First-principles data

orthorhombic barium titanate by DFT (r2SCAN) → volume 13.0 Å³ per atom [observed: volume 12.87 Å³/atom (diffraction)]
rhombohedral CdLa₂MnO₆ in R3̄, on the lattice of MgLa2MnO6 by DFT-PBEsol → net moment 0.30 μB per atom
orthorhombic NbVB₂ in Amm2 by rVV10 → density of states within about 0.4 eV of the Fermi level 0.305 states/eV per atom
monoclinic MgZnSeTe in Cc by PET-OMAD-S (machine-learned potential) → bulk modulus 46 GPa
Ca8Pd6CuAg in Fmm2, -4.5% biaxial strain in the (100) plane by DFT-PBEsol → volume 22.2 Å³ per atom
monoclinic Rh₂Co₈Ni in C2/m by hybrid DFT (HSE06) → theoretical band gap 0.00 eV
TiZr2SSe5 in P3m1 by r²SCAN+rVV10 → density 5.038 g/cm³, mean distance to the nearest neighbour 2.621 Å, lattice constant a 3.700 Å, lattice constant c 18.27 Å, mean distance from the Zr site to its 6 nearest neighbours 2.649 Å
trigonal MgHfN₂ in P3m1, -1.5% biaxial strain in the (11-20) plane, other dimensions held by hybrid DFT (HSE06) (remark: doubtful) → energy relative to the unstrained cell 8.106 meV/atom
hexagonal ZrMoSi in P6̄2m by DFT (r2SCAN) → theoretical band gap 0.00 eV
trigonal TaWN₂ in P3̄m1 by DFT (r2SCAN) → energy of formation -0.66 eV per atom
monoclinic PdAg₂F₅ in C2/m by SevenNet-l3i5 (machine-learned potential) → bulk modulus 42 GPa
rhombohedral MgCdHg₂Se₄ in R3m, R3m order with 10% unlike pairs by DFT (LDA) (remark: doubtful: it includes the strain energy of another functional's geometry) → energy of formation -0.55 eV per atom
cubic GeHfO₃ in Pm3̄m by TM → onset of strong absorption (10 per μm) 2.532 eV, reflectance at 589 nm 30.07 %, refractive index at 589 nm 3.406, extinction coefficient at 589 nm 0.263, refractive index at 193 nm 1.388, extinction coefficient at 193 nm 1.490
trigonal CdMg₇S₆Se₂ in P3m1, +1% biaxial strain in the (0001) plane by HSEsol → theoretical band gap 3.28 eV
Ag2Sn5 in C2/m, on the lattice of Ag2In5 by AM05 (remark: doubtful) → density of states within about 0.2 eV of the Fermi level 0.406 states/eV per atom
rhombohedral BiVF₆ in R3̄ by hybrid DFT (HSE06) → theoretical band gap 3.45 eV
YScRh2Te2 in P-4m2 by SCAN0 → theoretical band gap 1.70 eV
tetragonal Ir₃Cu in I4/mmm by DFT-PBEsol (remark: without LO-TO splitting) → top optical phonon 222 cm⁻¹
cubic Pb₂FeAsO₆ in Fm3̄m by DFT (r2SCAN) (remark: not the ground state) → volume 11.7 Å³ per atom
monoclinic Zn₄HfGeO₈ in C2/m by SevenNet-l3i5+D3(BJ) (machine-learned potential) → volume 11.3 Å³ per atom
tetragonal In₃GaSb₄ in I4̄2m, -2% uniaxial strain along [110] by DFT-PBEsol → energy relative to the unstrained cell 2.528 meV/atom, uniaxial stress, positive in tension -1.249 GPa
rhombohedral Ta₃VCrN₅ in R3m by PET-OMat-S (machine-learned potential) → volume 10.0 Å³ per atom
NiTi2S4 in C2/m, at 2 GPa by optB88-vdW → density of states within about 0.2 eV of the Fermi level 0.313 states/eV per atom
α-CF4 in C2/c, at 3 GPa by rVV10 → theoretical smallest direct gap 9.506 eV